First-principles data

Crystal, Space group, Case, Theory, Remark, Result, measured
barium titanium vanadium oxide Ba2TiVO6, #123, "+3% uniaxial strain along [001], other dimensions held", DFT-PBEsol, -, calculated VBM–CBM gap 0.00 eV, -
Si3C2Ge, #44, -1% biaxial strain in the (001) plane, DFT (r2SCAN), doubtful, ΔE vs. the undeformed cell 2.376 meV per atom, -
lanthanum manganese germanide LaMn2Ge2, #139, -, WC, -, net magnetic moment μ 0.83 μB per atom, "net moment = 0.624 μB/atom (roughly, the net moment of a noncollinear order, at 10 K, by SQUID magnetometry, on a single crystal)"
lead oxide PbO, -, "isolated sheet, +0.5% biaxial strain in its plane", HSE06@PBE, -, CBM depth below vacuum 1.95 eV, -
wurtzite AlN, -, -1.6% uniaxial strain along [0001], DFT-PBE, -, a 3.147 Å; c 4.948 Å; theoretical density 3.209 g cm⁻³; mean nearest-neighbour distance 1.903 Å; smallest first-neighbour distance of nitrogen 1.903 Å; distance from N to its farthest first-shell neighbor 1.906 Å, "unstrained AlN (P63mc): a = 3.111, c = 4.98 Å; unstrained AlN (point group 6mm, P63mc): density = 3.26 g/cm³"
W2Mo2S7Se, #6, -, MACE-MPA-0+D3(BJ) (machine-learned potential), -, lowest zone-centre optic mode frequency (negative when imaginary) 25.26 1/cm, -
half-Heusler LuNiBi, -, -, DFT-PBEsol, doubtful: the gap is so narrow that the bands may be crossed or inverted, calculated VBM–CBM gap 0.11 eV, -
GeHfO4, Cmmm, -1.6% uniaxial strain along [001], DFT-PBE, -, distance from Hf to its farthest first-shell neighbor 2.127 Å; strain averaged over the two transverse directions 0.498 %, -
Sn2Ge2SeS2Te, #1, -, DFT-PBE, doubtful: it includes the strain energy of another functional's geometry, ΔH_f -0.24 eV atom⁻¹, -
titanium vanadium carbide TiVC2, #166, -, DFT-PBE, -, a 3.000 Å; c 14.74 Å; theoretical density 5.325 g cm⁻³; mean nearest-neighbour distance 2.112 Å, -
strontium niobium tin oxide Sr2NbSnO6, #87, -, DFT-PBEsol, -, electronic DOS in a window of about ±0.2 eV centered on the Fermi energy 0.186 states/eV per atom, -
zirconium vanadium germanide Zr3V2Ge3, #193, -, DFT-PBE, -, a 7.804 Å; c 5.265 Å, -
TaSiCSn, Pmm2, -, PET-MAD-S 1.6 (machine-learned potential), -, lowest zone-centre optic mode frequency (negative when imaginary) 73.49 1/cm, -
β-InSe, P63/mmc, -, DFT (LDA), without LO-TO splitting, highest Γ-point phonon frequency 232 1/cm, highest zone-centre phonon = 227 cm⁻¹ (micro-Raman at room temperature)
YScGaN3, P3m1, -, DFT-PBE, -, CBM effective mass 0.37 m0, -
sodium lithium scandium chloride Na2LiScCl6, #225, -, MS2, -, calculated VBM–CBM gap 4.32 eV, -
In5GaP6, Cm, -, DFT-PBE, -, average volume per atom 25.4 Å^3/atom, -
RuWMo2, Fm-3m, on the lattice of NbWMo2, DFT-PBE, -, mean nearest-neighbour distance 2.769 Å; mean distance between the ruthenium site and the 8 closest atoms 2.769 Å, -
ZrTaSi2, Pmmm, -, DFT-PBEsol, -, electronic DOS in a window of about ±0.2 eV centered on the Fermi energy 0.539 states/eV per atom, -
Se, #55, -, rev-vdW-DF2, -, average volume per atom 23.1 Å^3/atom, Se (P21/c): volume = 30.28 Å³/atom (diffraction)
AuBr, P42/ncm, -2.4% biaxial strain in the (001) plane, DFT (LDA), doubtful, hole effective mass (harmonic mean over directions) 0.550 m0, -
bismuth cobalt oxide BiCoO3, #62, -, PBE+U, -, highest spin moment of any atom 2.950 μB, "BiCoO3 (tetragonal, P4mm): ordered moment = 2.93 μB (for Co, 300 K)"
CdMnS2, R-3m, on the lattice of CdMnSe2, DFT-PBE, -, mean nearest-neighbour distance 2.762 Å; mean distance between the sulfur site and the 6 closest atoms 2.796 Å, -
hexagonal WSi2, #180, "+2% biaxial strain in the (11-20) plane, other dimensions held", r2SCAN+rVV10, -, ΔE vs. the undeformed cell 19.48 meV per atom; half-trace of the in-plane stress tensor (compression negative) 11.20 GPa, -